Formula & Space group & System & Method & Computed band-gap energy [eV] & experiment \\
\hline
S1 Sb1 Th1 & P4/nmm & using the ThSbSe cell parameters & DFT-r2SCAN & 0.00 & - \\
PtCuSn2 & Pnnm & +1.5% biaxial strain in the (001) plane & DFT-PBE & 0.00 & - \\
In1 Ni2 Sn1 & Fm-3m & - & DFT-PBE & 0.00 & - \\
Mo2SeTe3 & P3m1 & +2.4% biaxial strain in the (0001) plane & HSE06@PBE & 0.80 & - \\
Al1 Ga1 In1 P3 & Imm2 & +3% (001) biaxial strain & HSE06@PBE & 1.96 & - \\
lutetium(III) chloride & P63/m & - & WC & 3.76 & - \\
titanium monosilicide & Cmmm & -1% strain applied along the [001] axis & revPBE & 0.00 & unstrained TiSi (Pnma): band gap 0 eV (metallic, no gap) \\
SrTiO3 & Amm2 & - & DFT-HSE06 & 3.50 & SrTiO3 (cubic perovskite, Pm-3m): band gap 3.1 eV \\
hexagonal YAlO3 & P63/mmc & +1.5% biaxial strain in the (11-20) plane & PBE0@PBE & 5.88 & - \\
Al4 In1 N6 Sc1 & Cm & - & DFT-PBEsol & 2.52 & - \\
LaZnAsO & P4/nmm & at 4 GPa & DFT-HSE06 & 1.18 & LaZnAsO (tetragonal ZrCuSiAs-type, P4/nmm) at ambient pressure: band gap 1.5 eV (quoted from earlier work) \\
aluminium tantalate & Cmmm & - & GW (G0W0@LDA) & 3.76 & - \\
Ge1 O6 Si2 & C222 & +2.4% (100) biaxial strain & HSE06@PBE & 6.39 & - \\
SnMgO2 & P4mm & - & PBE+D3(BJ) & 1.46 & - \\
In3 N8 Sc5 & Pmm2 & +2.4% strain applied along the [010] axis & B3LYP & 2.47 & - \\
Cd2 Cu1 O4 Zn1 & P3m1 & - & DFT-PBEsol & 0.00 & - \\
Mo1 Se1 Te3 W1 & P3m1 & -1.5% (0001) biaxial strain & HSE06@PBE & 1.08 & - \\
tetragonal zirconium dioxide & - & - & DFT-PBE & 4.05 & band gap 5.8 eV (tetragonal) \\
B4 zinc(II) oxide & - & - & GW (G0W0@PBEsol) & 2.09 & band gap 3.4 eV \\
wurtzite CdSe & P63mc & - & GW (G0W0@PBE) & 1.33 & band gap 1.74 eV (hexagonal) \\
KC & Immm & - & DFT (LDA) & 3.34 & - \\
LuIn2Ga & P4/mmm & +1.6% uniaxial strain along [100], other dimensions held & RPBE & 0.00 & - \\
Al1 Ga1 In2 O6 & P-6m2 & +1% (11-20) biaxial strain & HSE06@PBE & 3.35 & - \\
In3GaTe2Se2 & F222 & +0.75% biaxial strain in the (010) plane & DFT-PBEsol & 0.00 & - \\
rock-salt AgBr & Fm-3m & - & PBE0@PBE & 2.68 & band gap 2.5 eV (powder, UV-vis diffuse reflectance) \\
PZT 50/50 & I4mm & (001)-plane biaxial strain: +1.5%, cell clamped out of plane & GLLB-SC & 3.98 & - \\
HfSi3O8 & P2 & - & DFT (LDA) & 4.46 & - \\
Ge1 Ti1 W1 & P-62m & at 6 GPa & DFT-r2SCAN & 0.00 & - \\
In3Sb & Fm-3m & - & DFT-PBEsol & 0.00 & - \\
InAlBi2 & Pmm2 & on the lattice of InAlSb2 & DFT-PBEsol & 0.00 & - \\
In4 S1 Se2 Te1 & P3m1 & - & PBE+D3 & 0.23 & - \\
HfMoP2 & Imm2 & -2.4% uniaxial strain along [001] & DFT-PBE & 0.00 & - \\